Computed values

DFT-LDA predicts that Ge4Ni2PdPt (Pm) (strained +3% in shear between [100] and [010]) has an average nearest-neighbor distance of 2.363 Å, a shortest Ge–neighbor distance in the first coordination shell of 2.304 Å and a longest Ge–neighbour distance in the first coordination sphere of 2.799 Å.

r2SCAN meta-GGA gives LiO3Os (R-3c) (ε_biax = +3% in the (0001) plane, all other strains zero) an average nearest-neighbor distance of 1.972 Å, a shortest Li–neighbor distance in the first coordination shell of 2.009 Å and a longest Li–neighbour distance in the first coordination sphere of 2.009 Å.

DFT (PBEsol) predicts that AlAs3Ga2 (Imm2) (ε_biax = +2% in the (001) plane, all other strains zero) has an average nearest-neighbor distance of 2.485 Å, a shortest As–neighbor distance in the first coordination shell of 2.484 Å and a longest As–neighbour distance in the first coordination sphere of 2.492 Å.

PET-OMat-S (machine-learned potential) gives Al2AsSb (R3m) (strained +2.4% in shear between [0001] and [1-100]) a lowest Γ-point phonon frequency excluding acoustic modes (imaginary reported as negative) of 58.15 cm^-1.

In experiments on AgO3P (P21/c), the volume is 13.11 Å³/atom (diffraction). DFT (PBE) predicts that AgO3P (R3m) has a V/N of 16.0 Å³ per atom.

DFT (PBEsol) predicts that Br3ClNa2Pd (Amm2) has a V/N of 26.4 Å³ per atom.

DFT (PBE) predicts that PdPtSi4Ti2 (Pm) (biaxial ε∥ = -3.6%, (100) plane) has a longest Ti–neighbour distance in the first coordination sphere of 3.127 Å and an out-of-plane strain ε⊥ for the (100) orientation of 7.128 %.

PET-OMat-S (machine-learned potential) predicts that CaMnSO2 (P4/mmm) has a Debye temperature derived from elastic moduli of 469.6 K.